Calculated properties

Measurements on Cu2O (Pn-3m) find a C11 of 121 GPa, a C12 of 108.6 GPa (cuprite, 293 K) and a C44 of 10.9 GPa (4 K, ultrasonic pulse echo).
Task: estimate the r²SCAN result for copper(I) oxide (Cu₂O) [Pn3̄m, cubic].
Answer: elastic constant C11 139 GPa, elastic constant C12 121 GPa and elastic constant C44 6.6 GPa

Q: What does r2SCAN+U give for TlCuAsO4 [C2/c]?
A: The calculated band-gap energy is 2.0 eV.

Q: What does r²SCAN give for Ba₂Zn₂Ga₃ [C2/m, monoclinic]?
A: The optical reflectivity R at 450 nm is 51 %, the optical reflectivity R at 550 nm is 48 %, the optical reflectivity R at 633 nm is 50 % and the optical reflectivity R at 650 nm is 50 %.

Task: estimate the r²SCAN result for La₃PtO₇ [Cmcm, orthorhombic].
Answer: elastic constant C44 36.1 GPa, elastic constant C55 71.0 GPa and elastic constant C66 60.6 GPa